Calculated properties

PBE+U gives CuF$_{6}$MnNi [P4$_{2}$nm, #102] an average volume per atom of 12.2 Å^3/atom. MACE-MPA-0 (machine-learned potential) gives Al$_{2}$NbO$_{8}$Ta [Cm, #8] (remark: without LO-TO splitting) a maximum zone-center phonon frequency (no LO-TO splitting) of 888 1/cm. MACE-MPA-0 (machine-learned potential) gives AgCuLa$_{2}$Sb$_{4}$ [P$\bar{4}$m2, #115] (remark: without LO-TO splitting) a maximum zone-center phonon frequency (no LO-TO splitting) of 144 1/cm. PBE gives Co$_{3}$NiSi$_{8}$ [Cmmm, #65] (-1.5% biaxial strain parallel to (001)) a calculated bandgap energy of 0.00 eV. LDA predicts that In$_{5}$N$_{8}$Y$_{3}$ [Cmm2, #35] (+1.2% biaxial strain parallel to (001)) has an energy difference ΔE with respect to the unstrained lattice of 3.938 meV atom⁻¹ and an average in-plane stress (σ$_{xx}$ + σ$_{yy}$)/2 (tensile > 0) of 4.367 GPa. GFN1-xTB (tight binding) predicts that ordered Ge$_{0.25}$Si$_{0.75}$ [Pmc2$_{1}$, #26] (under +4.5% shear between [001] and [100]) has an energy difference ΔE with respect to the unstrained lattice of 4.572 meV atom⁻¹ and a shear stress component of 1.433 GPa. PBE+U gives CsF$_{9}$Ni$_{3}$Rb$_{2}$ [R$\bar{3}$m, #166] a maximum spin magnetic moment on a single atom of 1.830 μ_B. PBEsol predicts that Ag$_{3}$Ba$_{2}$LaO$_{6}$ [P4/mmm, #123] ((110) in-plane biaxial strain of +4.5%, no out-of-plane cell relaxation) has an average distance from each atom to its closest neighbor of 2.272 Å, a shortest bond length from Ba to its first coordination sphere of 2.951 Å and a longest Ba–neighbour distance in the first coordination sphere of 3.108 Å. bond-order (force field) predicts that zinc-blende CdTe [F-43m] (+2% biaxial strain in the (111) plane) has an average volume per atom of 35.0 Å^3/atom. As measured, unstrained CdTe (F-43m) has a volume of 34.01 Å³/atom (diffraction). PBEsol predicts that Ba2Si3Ge [Imm2] (+1.5% uniaxial strain along [010]) has an a-axis lattice constant of 4.529 Å, a cell length b of 4.786 Å, a cell length c of 14.18 Å, a mass density of 4.664 g/cc, an average distance from each atom to its closest neighbor of 2.677 Å and a shortest bond length from Si to its first coordination sphere of 2.334 Å. PBEsol predicts that CdMnS$_{2}$ [Cm, #8] (-1.6% strain applied along the [010] axis) has a maximum spin magnetic moment on a single atom of 4.082 μ_B, an energy difference ΔE with respect to the unstrained lattice of 0.898 meV atom⁻¹ and a σ (uniaxial, tension positive) of -0.780 GPa. PBE+D3(BJ) gives Mo$_{4}$S$_{5}$SeTe$_{2}$ [P3m1, #156] (under 4 GPa) a relative volume variation of -5.813 %. PET-OMAD-S+D3(BJ) (machine-learned potential) predicts that NbO$_{5}$Ta [P2/m, #10] has an average volume per atom of 12.1 Å^3/atom. rVV10 gives orthorhombic germanium(II) sulfide [Pnma, #62] a mass density of 3.913 g/cc, an average distance from each atom to its closest neighbor of 2.487 Å, an a-axis lattice constant of 10.81 Å, a cell length b of 3.728 Å, a cell length c of 4.410 Å and an avg. NN distance at the S site (3 neighbors) of 2.488 Å. In the lab, it shows a density of 4.24 g/cm³ (orthorhombic, single crystal, calculated from X-ray cell) and a = 10.494, b = 3.642, c = 4.305 Å (orthorhombic layered, single crystal, 300 K, single-crystal XRD, on the paper's own axes). PBE gives Ge$_{3}$N$_{8}$SiSn$_{4}$ [P1, #1] a mass density of 5.134 g/cc, an average distance from each atom to its closest neighbor of 1.902 Å, an a-axis lattice constant of 5.471 Å, a cell length b of 6.384 Å, a cell length c of 7.986 Å and an avg. NN distance at the Sn site (4 neighbors) of 2.506 Å. PBE predicts that wurtzite Si$_{0.5}$Ge$_{0.5}$ [P6$_{3}$mc, #186] has a calculated bandgap energy of 0.36 eV. In the lab, Si0.5Ge0.5 (alloy, amorphous) shows an optical gap of 1.43 eV (film, hydrogenated a-Si,Ge:H, about 50 at.% Ge, magnetron sputtered, Tauc plot).